{"formula": "Na2CdCl4", "sg": "Cmmm", "xc": "r²SCAN", "mean atomic volume [Å3/atom]": 25.0}
{"formula": "SnCdSe₂", "sg": "P-4m2", "xc": "vdW-DF-C09", "remark": "without LO-TO splitting", "maximum zone-center phonon frequency (no LO-TO splitting) [1/cm]": 188}
{"formula": "magnesia (MgO)", "sg": "R3m", "xc": "r²SCAN", "lowest zone-centre optic mode frequency (negative when imaginary) [1/cm]": 106.9}
{"formula": "YAu₃P", "sg": "I4mm", "xc": "PET-OMAD-S (machine-learned potential)", "lowest zone-centre optic mode frequency (negative when imaginary) [1/cm]": 56.18}
{"formula": "LiZrCu₄", "sg": "F-43m", "xc": "HSE", "computed bandgap energy [eV]": 0.00}
{"formula": "YSc₃S₄", "sg": "Pm-3m", "xc": "GGA-PBEsol", "density of states within about 0.4 eV of the Fermi energy [states/eV per atom]": 0.505, "highest Γ-point phonon frequency of the simulation cell [1/cm]": 372.8, "energy of mixing ΔE_mix (reference states: ScS and YS, both in space group Fm-3m) [meV/atom]": 34.92}
{"formula": "MnAl2Si", "sg": "P63/mmc", "xc": "GGA-PBEsol", "bulk modulus [GPa]": 149}
{"formula": "Y₃In", "sg": "P4/mmm", "xc": "HSE", "density of states within about 0.2 eV of the Fermi energy [states/eV per atom]": 0.805, "⟨v_F⟩ [10⁵ m/s]": 2.670}
{"formula": "SrLa₂TiO₆", "sg": "R-3", "xc": "DFT-LDA", "remark": "doubtful: it includes the strain energy of another functional's geometry", "ΔH_f [eV atom⁻¹]": -3.57}
{"formula": "GaAl₂N₃", "sg": "P-3m1", "xc": "HSE", "computed smallest direct gap [eV]": 5.558, "measured": "GaAl2N3 (alloy, P63mc): band gap 4.87 eV (film, optical transmittance and reflectance)"}
{"formula": "Pb3Zn2Se5", "sg": "R3m", "case": "+2% biaxial strain in the (0001) plane, other dimensions held", "xc": "r²SCAN+rVV10", "lowest zone-centre optic mode frequency (negative when imaginary) [1/cm]": 20.61}
{"formula": "LiSrCuCl₆", "sg": "P312", "xc": "HISS", "mean atomic volume [Å3/atom]": 23.9}